Q: What does r2SCAN meta-GGA give for Li<sub>2</sub>NpSe<sub>3</sub> [Cmmm]?
A: The formation energy is -1.55 eV per atom.

Task: estimate the r2SCAN meta-GGA result for LaOs3B2 [P6/mmm].
Answer: volume 13.8 Å³ per atom

Task: estimate the r²SCAN with spin-orbit coupling result for OsInGa<sub>2</sub> [Pmn2<sub>1</sub>].
Answer: spin splitting at the valence edge in r2SCAN 126 meV, Rashba coefficient of the valence edge in r2SCAN 0.99 eV Å, spin splitting at the conduction edge in r2SCAN 5 meV, Rashba coefficient of the conduction edge in r2SCAN 0.22 eV Å and share of the conduction edge's spins on one axis in r2SCAN 100 %

Task: estimate the r²SCAN0 result for SiO<sub>2</sub> [I4/mcm].
Answer: calculated band gap 8.18 eV
In experiments on SiO2 (phase not stated), the band gap is 9.0 eV (indirect).

Q: What does DFT (PBE) give for Li<sub>3</sub>(BH<sub>4</sub>)I<sub>2</sub> [Cmc2<sub>1</sub>]?
A: The formation energy is -0.69 eV per atom.

Q: What does r2SCAN meta-GGA give for AlPO4 [P2/c]?
A: The volume is 7.9 Å³ per atom.
When AlPO4 (P3121) is measured, the volume is 12.86 Å³/atom (diffraction).

Task: estimate the r2SCAN meta-GGA result for Ti<sub>8</sub>Sb [P6<sub>3</sub>/mmc].
Answer: formation energy -0.11 eV per atom

Task: estimate the r²SCAN+rVV10 result for Sm<sub>3</sub>Mg<sub>2</sub>N<sub>5</sub>S<sub>2</sub> [P4/nmm].
Answer: density 5.15 g/cm³ and energy above competing phases 48 meV/atom

Task: estimate the vdW-DF-cx result for Pb<sub>2</sub>SnBr<sub>6</sub> [R-3m].
Answer: calculated band gap 2.05 eV

Q: What does r²SCAN+rVV10 give for Y2GeTe4 [R-3m]?
A: The magnetic moment is 0.00 μB per atom.

Task: estimate the r²SCAN+rVV10 result for NaC<sub>7</sub> [Cmmm].
Answer: density 2.06 g/cm³, cohesive energy 6.85 eV/atom and states at Fermi level 0.24 per eV per atom

Q: What does r2SCAN meta-GGA give for NaPH<sub>2</sub> [I-4]?
A: The magnetic moment is 0.00 μB per atom.